Simulation summary

crystal  symmetry  case  theory  mean atomic volume [Å³/atom]  observed
MnInAl  Fmmm  -  PBEsol  18  -
ordered PbS$_{0.25}$Se$_{0.75}$  P4/mmm  -  PBE  29  -
KIn$_2$CSb  P4mm  -  PET-OMat-S (machine-learned potential)  29  -
ordered Cd$_{0.5}$Zn$_{0.5}$S  P3m1  -  PET-OMat-S (machine-learned potential)  23  -
ordered Cd$_{0.8}$Hg$_{0.2}$Te  R3m  biaxially strained by -1.6% in the (0001) plane  revPBE  37  -
EuCdZnP$_2$  P3m1  biaxially strained by +3% in the (11$\bar{2}$0) plane  MACE-MPA-0 (machine-learned potential)  23  -
ZrO$_2$  P4$_2$/nmc  biaxially strained by +1.2% in the (001) plane  PBEsol  11  unstrained ZrO2 (P42/nmc): volume 11.16 Å³/atom (diffraction)
ordered HgSe$_{0.5}$S$_{0.5}$  P$\bar{4}$m2  biaxially strained by -3.6% in the (100) plane  revPBE+D3(BJ)  27  -
HfSi$_3$C$_4$  P3m1  -  PBE  12  -
HfMgZn$_4$  Pmma  biaxially strained by -0.75% in the (001) plane  PET-MAD-S 1.6 (machine-learned potential)  16  -
In$_2$Ga$_2$PAs$_3$  R3m  -  GFN1-xTB (tight binding)  25  -
MgSnSSe  P$\bar{6}$m2  under an applied pressure of 1.5 GPa  rev-vdW-DF2  29  -
Al3P2As  P3m1  -0.5% uniaxial strain along [0001]  TPSS  21  -
NaInSe2  R-3m  -  PET-OMat-S+D3(BJ) (machine-learned potential)  24  volume 23.79 Å³/atom (diffraction)
HfZrGe$_2$O$_8$  I$\bar{4}$  -  MACE-MPA-0+D3(BJ) (machine-learned potential)  11  -
Cu$_2$AlGaS$_4$  I$\bar{4}$  -  PBEsol  18  -
CdMg4O5  I-4m2  -0.8% biaxial strain in the (001) plane  PBEsol  13  -
Na$_2$SnSe$_3$  P$\bar{1}$  -  PBEsol  26  -
HfTiMo2CN3  P3m1  +3.6% uniaxial strain along [1-100]  revTPSS  11  -
SnNbS$_2$Se$_2$  P3m1  under an applied pressure of 8 GPa  PBE+D3(BJ)  19  -
K$_3$SbO$_4$  I$\bar{4}$3m  -  MACE-MPA-0 (machine-learned potential)  20  -
Sr$_3$CaHF$_7$  Amm2  -  SevenNet-0 (machine-learned potential)  16  -
rock-salt MgO  -  biaxially strained by +2.4% in the (001) plane  PBEsol  10  unstrained MgO (Fm-3m): volume 9.44 Å³/atom (diffraction)
CrN  I4/mmm  -  PET-OMat-S (machine-learned potential)  9  CrN (Fm-3m): volume 8.92 Å³/atom (diffraction)